Simulation summary

When unstrained NbSe2 (P63/mmc) is measured, the band gap is 0 eV (a metal, no gap). At the optB88-vdW level, 2H-NbSe2 (space group P63/mmc) (+1% biaxial strain in the (0001) plane, other dimensions held) shows a computed bandgap of 0.00 eV.
In the lab, YAlO3 (P63/mmc) shows a volume of 12.34 Å³/atom (diffraction). At the SevenNet-0+D3(BJ) (machine-learned potential) level, YAlO3 (space group R-3c, no. 167) shows an average volume per atom of 10.2 Å³ per atom.
At the GGA-PBE level, Sn2HfSiO8 (space group Cmm2) shows a computed Eg (direct) of 2.095 eV.
At the HSE06@PBE level, SnGeS4 (space group P-3m1, no. 164) shows a computed bandgap of 1.36 eV.
At the EAM (force field) level, Fe2CoCu (space group Pmmm, no. 47) (remark: without LO-TO splitting) shows a highest-frequency Γ mode without LO–TO splitting of 284 cm-1.
As measured, unstrained MnGaGe (Cu2Sb type, P4/nmm) has an ordered moment of 1.66 μB (for Mn, M(I) site). According to DFT-LDA, MnGaGe (space group P4/nmm, no. 129) (-1% biaxial strain in the (100) plane) has a N(E) within ~0.2 eV of EF of 0.497 states/eV per atom, a spin polarization near EF of 18.15 % and a largest local magnetic moment (spin contribution) of 2.434 μ_B.
At the GGA-PBE level, LaYAl2O6 (space group R32, no. 155) shows a formation energy from the elements of -3.26 eV/atom.
At the TPSS level, In8GeSiO16 (space group P-1) (at 2 GPa) shows a computed Eg (direct) of 1.355 eV.
At the rVV10 level, GeSb2S2Te2 (space group R3m, no. 160) shows an a-axis length of 4.146 Å, a c of 39.19 Å, a density of 5.428 g/cm³ and a mean nearest-neighbor separation of 2.849 Å.
At the r²SCAN level, RuCo3Si8 (space group R-3m, no. 166) (+2.4% biaxial strain in the (0001) plane) shows an a-axis length of 3.845 Å, a c of 37.60 Å, a density of 5.199 g/cm³, a mean nearest-neighbor separation of 2.299 Å, a shortest Co–neighbor distance in the first coordination shell of 2.243 Å and a largest Co–ligand distance in the first coordination shell of 2.345 Å.
At the HSE level, Pb4SeTe3 (space group R-3m, no. 166) (+3% uniaxial strain along [11-20]) shows a computed bandgap of 0.99 eV.
At the r²SCAN level, cubic ReO3 (+1% uniaxial strain along [001]) (remark: without LO-TO splitting) shows a highest-frequency Γ mode without LO–TO splitting of 686 cm-1.
In experiments on unstrained YPd3 (Pm-3m), the band gap is 0 eV (a metal, no gap). At the r²SCAN level, YPd3 (space group Pm-3m) (on the lattice of YAl3) shows a computed bandgap of 0.00 eV.
At the PBE+U level, Mn2FeP2O8 (space group P21/c, no. 14) shows a total magnetic moment per atom of 0.00 μB/atom.
At the DFT-LDA level, NaH2As3O9 (space group P-1, no. 2) (+1% biaxial strain in the (001) plane, other dimensions held) shows a computed bandgap of 2.58 eV.
According to GGA-PBE, Sr2TiPbO6 (space group P4/mmm) (at 3 GPa) (remark: doubtful) has a computed bandgap of 0.32 eV.